DFT results

HSE06 gives Ag3AsS4 in Pmn21 a computed minimum direct band gap of 1.716 eV and a hole effective mass mh* harmonically averaged over directions of 0.672 mₑ. r²SCAN gives Pb2SnTiO6 in P4mm a computed minimum direct band gap of 2.742 eV. r²SCAN+rVV10 gives boron monophosphide (BP) in P6_3/mmc ((0001) in-plane biaxial strain of +1.5%) a computed minimum direct band gap of 1.068 eV. In experiments on BP (F-43m), the smallest direct gap is 4.25 eV (film, photo- and electroreflectance). r²SCAN gives SrMnO3 in R-3c (spins alternating (0001) planes) a computed minimum direct band gap of 0.931 eV. Measurements on SrMnO3 (4H hexagonal perovskite, P63/mmc) find a band gap of 2.5 eV (film, UV-Vis transmission).